{"formula": "ordered AlP0.75As0.25", "sg": "I-42m, no. 121", "xc": "GFN1-xTB (tight binding)", "bulk modulus B0 [GPa]": 69}
{"formula": "InGaAl2N4", "sg": "P3m1, no. 156", "xc": "PBE", "computed minimum direct band gap [eV]": 1.183}
{"formula": "Cu2BiSb", "sg": "P-6m2, no. 187", "xc": "PBE", "volume [Å³ per atom]": 21}
{"formula": "ordered Sn0.5Si0.5O2", "sg": "C222_1, no. 20", "xc": "PBEsol", "conduction-band effective mass [mₑ]": 0.53}
{"formula": "InAl5P6", "sg": "Cm, no. 8", "case": "under uniaxial strain of -2% in the [010] direction", "xc": "PBE", "remark": "doubtful", "conduction-band effective mass [mₑ]": 0.35}
{"formula": "Ge9Si2C5", "sg": "Pm, no. 6", "case": "pressurized to 12 GPa", "xc": "PBEsol+SOC", "computed VBM–CBM gap [eV]": 0.0}
{"formula": "Sc2In2AlN5", "sg": "R3m, no. 160", "xc": "MACE-MPA-0 (machine-learned potential)", "GH [GPa]": 103.8, "E_Hill [GPa]": 263.3, "c11 [GPa]": 368.4, "c12 [GPa]": 138.7, "c13 [GPa]": 92.35, "c33 [GPa]": 330.0}
{"formula": "rock salt zirconium(III) nitride", "case": "ε_biax = +2.4% in the (001) plane", "xc": "r2SCAN", "volume [Å³ per atom]": 13, "measured": "unstrained ZrN (Fm-3m): volume = 11.99 Å³/atom (diffraction)"}
{"formula": "hexagonal niobium disilicide", "xc": "PET-OMat-S (machine-learned potential)", "volume [Å³ per atom]": 15, "measured": "volume = 14.60 Å³/atom (diffraction)"}
{"formula": "HfTi2SiO8", "sg": "C2/m, no. 12", "case": "ε_biax = -2% in the (001) plane", "xc": "MACE-MPA-0 (machine-learned potential)", "E_strained − E_unstrained [meV per atom]": 8.972, "⟨σ∥⟩ (tension positive) [GPa]": -6.899}
{"formula": "LiPF6", "sg": "R-3", "xc": "PBE", "lattice parameter a [Å]": 5.066, "c lattice constant [Å]": 12.82, "mass density [g/cm3]": 2.656, "avg. NN distance rNN [Å]": 1.688, "minimum first-shell coordination distance d_min of P [Å]": 1.633, "longest P bond length in the first coordination shell [Å]": 1.633, "measured": "a = 4.932, c = 12.658 Å (single crystal, single-crystal XRD), density = 2.84 g/cm³"}
{"formula": "neodymium oxyselenide (Nd2O2Se)", "sg": "P-3m1, no. 164", "case": "ε_biax = +1% in the (0001) plane", "xc": "PBE", "lattice strain Δd/d0 of the (0001) planes [%]": -0.754}
{"formula": "InGa7Te3Se5", "sg": "P3m1, no. 156", "xc": "PET-MAD-S 1.6+D3(BJ) (machine-learned potential)", "E_form [eV atom⁻¹]": -0.6}
{"formula": "Nb6InPb", "sg": "Pm-3, no. 200", "xc": "PBEsol", "lattice parameter a [Å]": 5.276, "mass density [g/cm3]": 9.943, "avg. NN distance rNN [Å]": 2.705, "minimum first-shell coordination distance d_min of In [Å]": 2.946, "longest In bond length in the first coordination shell [Å]": 2.946}
{"formula": "boron subphosphide (B6P)", "sg": "R-3m, no. 166", "xc": "MACE-MPA-0 (machine-learned potential)", "volume [Å³ per atom]": 9}
{"formula": "ZrTiVN", "sg": "P-6m2, no. 187", "case": "ε_biax = -1% in the (0001) plane", "xc": "PET-OMAD-S (machine-learned potential)", "volume [Å³ per atom]": 14}
{"formula": "wurtzite cadmium monoxide", "case": "ε_biax = +1% in the (11-20) plane", "xc": "PBE", "E_strained − E_unstrained [meV per atom]": 0.896, "⟨σ∥⟩ (tension positive) [GPa]": 0.866}
{"formula": "Mn4AuZn3", "sg": "P4/mmm, no. 123", "case": "under uniaxial strain of +0.5% in the [100] direction", "xc": "MACE-MPA-0 (machine-learned potential)", "volume [Å³ per atom]": 15}
{"formula": "SnGe2N4", "sg": "P2_1/m, no. 11", "case": "ε_biax = -0.5% in the (100) plane", "xc": "PBE0@PBE", "computed VBM–CBM gap [eV]": 3.3}
{"formula": "carborundum (SiC)", "sg": "P6_3/mmc, no. 194", "xc": "r2SCAN", "average DOS within approximately ±0.2 eV of the Fermi level [states/eV per atom]": 0.080, "energy relative to the P63mc phase [meV per atom]": 864.5}
{"formula": "PbSi", "sg": "I-4m2, no. 119", "xc": "LDA", "remark": "doubtful: it includes the strain energy of another functional's geometry", "E_form [eV atom⁻¹]": 0.5}
{"formula": "Mg5ZnO6", "sg": "C2/m", "xc": "PBEsol", "lattice parameter a [Å]": 13.00, "cell length b [Å]": 2.987, "c lattice constant [Å]": 5.967, "mass density [g/cm3]": 4.165, "avg. NN distance rNN [Å]": 2.102, "conventional-cell β [degrees]": 103.3}
{"formula": "SrSnCO", "sg": "P3m1", "xc": "HSE06", "computed minimum direct band gap [eV]": 1.372}
{"formula": "Mo4SSe3Te4", "sg": "P3m1, no. 156", "xc": "r2SCAN+rVV10", "remark": "doubtful: so small a gap may close between the k-points", "computed VBM–CBM gap [eV]": 0.0}